DFT results

Task: estimate the PBEsol result for trigonal Mg2ZnO3 [P-3m1] (biaxial ε∥ = -0.5%, (11-20) plane).
Answer: lattice constant a 2.988 Å, lattice constant c 7.271 Å, density 4.766 g/cm³, mean distance to the nearest neighbour 2.096 Å, shortest distance from Mg to its first shell of neighbours 2.087 Å and longest distance from Mg to its first shell of neighbours 2.111 Å

Task: estimate the AM05 result for cubic SrTiO3 [Pm-3m] (-1.5% uniaxial strain along [001], other dimensions held).
Answer: calculated smallest direct gap 2.175 eV
When unstrained SrTiO3 (Pm-3m) is measured, the smallest direct gap is 3.74 eV (photoelectrolysis quantum efficiency).

Task: estimate the PET-OMat-S (machine-learned potential) result for rhombohedral Fe2Co4AgSi [R-3m].
Answer: formation energy -0.05 eV/atom

Q: What does PBE give for HfMnSi [Pnma]?
A: The magnetic moment is 0.49 μB/atom.

Q: What does GW (G0W0 from PBEsol) give for LaTaO4 [I-4m2]?
A: The calculated band gap is 3.83 eV.

Task: estimate the PW91 result for zinc-blende InP [F-43m].
Answer: bulk modulus 60 GPa
In experiments on it, the bulk modulus is 71 GPa (cubic).

Q: What does PBEsol give for trigonal Ga2InBi3 [P-3m1] (remark: doubtful: the k-mesh, or the interpolation on it, may be too coarse)?
A: The density of states within about 0.2 eV of the Fermi level is 0.527 states/eV per atom.

Task: estimate the PBEsol result for tetragonal PdPtGaAl [P4mm] (keeping the PdNiGaAl lattice).
Answer: mean distance to the nearest neighbour 2.550 Å and mean distance from the Pt site to its 8 nearest neighbours 2.577 Å

Task: estimate the r2SCAN result for rock-salt RbCl (remark: without LO-TO splitting).
Answer: highest zone-center phonon 118 cm-1
When RbCl (Fm-3m) is measured, the highest zone-centre phonon is 118 cm⁻¹ (film, far-infrared transmission).

Q: What does PBE give for beta-brass (CuZn) [Pm-3m]?
A: The lattice constant a is 2.968 Å, the density is 8.187 g/cm³ and the mean distance to the nearest neighbour is 2.571 Å.
In the lab, it shows a = 2.95 Å (β' (β-brass), CsCl type, 298 K) and a density of 8.32 g/cm³ (zhanghengite, calculated from X-ray cell).

Q: What does r2SCAN give for monoclinic Ga2NAs [Cm] (biaxial ε∥ = -1%, (001) plane)?
A: The longest distance from Ga to its first shell of neighbours is 2.382 Å and the strain normal to the (001) plane is 0.816 %.

Task: estimate the PBE+D3 result for orthorhombic SnSiO4 [Cmmm] (biaxial ε∥ = -3%, (100) plane).
Answer: calculated band gap 2.63 eV

Task: estimate the PET-OMat-S (machine-learned potential) result for rhombohedral AgLiCl2 [R-3m].
Answer: bulk modulus 34 GPa

Q: What does PET-MAD-S 1.6 (machine-learned potential) give for HgZnTe2 [R3m] (+2.4% biaxial strain in the (0001) plane)?
A: The lowest optical phonon at the zone centre (negative if imaginary) is 30.69 cm⁻¹.

Task: estimate the PBE result for hexagonal HfWN2 [P-6] (biaxial ε∥ = -0.75%, (0001) plane).
Answer: strain normal to the (0001) plane 0.376 %

Task: estimate the PBEsol result for super-tetragonal BiFeO3 (keeping the BiRuO3 lattice).
Answer: density of states within about 0.2 eV of the Fermi level 0.591 states/eV per atom, spin polarisation near the Fermi level -56.23 % and largest spin moment on one atom 3.007 μB
Experimentally, unstrained BiFeO3 (R3c) has an ordered moment of 3.8 μB (for Fe, approximate).